When Pb2Ge2SeTe3 in R-3m, No. 166 is calculated with MACE-MPA-0 (machine-learned potential) (remark: without LO-TO splitting), the highest-frequency Γ mode without LO–TO splitting is 158 cm^-1. When sphalerite-type CdSe (-3% uniaxial strain along [110]) is calculated with LDA (remark: without LO-TO splitting), the highest-frequency Γ mode without LO–TO splitting is 183 cm^-1. As measured, unstrained CdSe (zincblende, F-43m) has a zone-centre TO phonon of 169 cm⁻¹ (300 K). When ScNb2Mn3 in P4/mmm, No. 123 (at 8 GPa) is calculated with HSE12s (remark: doubtful: the cells may be in different spin or electronic states, so their differences needn't come from the stated change; without LO-TO splitting), the highest-frequency Γ mode without LO–TO splitting is 250 cm^-1. We ran r2SCAN on cubic BP (+1.5% shear strain between [001] and [110]) (remark: without LO-TO splitting) and found that its highest-frequency Γ mode without LO–TO splitting is 829 cm^-1. Experiment gives unstrained BP (zinc blende, F-43m) a highest zone-centre phonon of 794 cm⁻¹ (300 K, Raman scattering).